First-principles data

| formula | symmetry | case | method | result | measured |
|---|---|---|---|---|---|
| ordered CdSe0.25Te0.75 | P3m1 | - | Stillinger-Weber (force field) | volume per atom 32.3 Å³/atom | - |
| SrZrAs2 | P63/mmc | - | SevenNet-0 (machine-learned potential) | GH 25.11 GPa; E_VRH 65.92 GPa; elastic tensor component C11 86.69 GPa; elastic tensor component C12 44.12 GPa; elastic tensor component C13 45.25 GPa; elastic tensor component C33 85.32 GPa | - |
| CaLaTeSe | P4mm | (2,2) superlattice | PBEsol | ΔHf -1.77 eV/atom | - |
| cubic ruthenium ditelluride | - | - | PET-OMat-S (machine-learned potential) | volume per atom 22.4 Å³/atom | volume 21.75 Å³/atom (diffraction) |
| Ag2AuSn | P3m1 | - | r2SCAN | lattice parameter a 3.070 Å; c lattice constant 9.585 Å; density 11.28 g cm⁻³; mean nearest-neighbor separation 2.908 Å; average distance from Sn to its 12 nearest neighbors 3.081 Å | - |
| PdCuTe4 | P2/m | - | optB88-vdW | near-Fermi-level density of states (DOS, window half-width ≈ 0.4 eV) 0.531 states/eV per atom | - |
| Co2NiPtCu6 | Pm | - | PET-OMat-S (machine-learned potential) | volume per atom 12.0 Å³/atom | - |
| PtAlIn | P4/nmm | (1,1) superlattice | RPA@r2SCAN | ΔHf -0.71 eV/atom | - |
| MgNb2C | R-3m | - | PBEsol | near-Fermi-level density of states (DOS, window half-width ≈ 0.4 eV) 0.581 states/eV per atom; frequency of the highest optical mode at Γ in the computed cell 655.0 1/cm | - |
| ordered Mo0.5W0.5B2 | R3m | (1,1) superlattice | MVS | calculated band gap 0.00 eV | - |
| Hf4V | C2/m | - | PBEsol | near-Fermi-level density of states (DOS, window half-width ≈ 0.4 eV) 1.161 states/eV per atom; spin polarisation near the Fermi level -11.69 %; largest local magnetic moment (spin contribution) 1.164 μ_B | - |
| ordered ZnSi0.5Ge0.5PSb | P1 | (1,1) superlattice | GLLB-SC | hole eff. mass (directional harmonic avg.) 0.174 m_0 | - |
| Nb2CrRh | P4/mmm | - | BLYP | near-Fermi-level density of states (DOS, window half-width ≈ 0.4 eV) 0.825 states/eV per atom | - |
| K2AlRhSeS3 | Cm | 2 + 2 superlattice | PBEsol | me* 1.12 m_0 | - |
| Ti3GeN | Cmcm | - | HISS+SOC | calculated band gap 0.00 eV | - |
| LaYCd6 | P4/nmm | (2,2) superlattice | HSE06 | ΔHf -0.35 eV/atom | - |